DFT results

* Mg7Al8SnO8N8 (space group P1): HSE06 atomic volume 11.4 A^3/atom
* CaMg2Sb2 (space group P-3m1): HSE06 atomic volume 28.4 A^3/atom; vs experiment: volume = 28.51 Å³/atom (diffraction)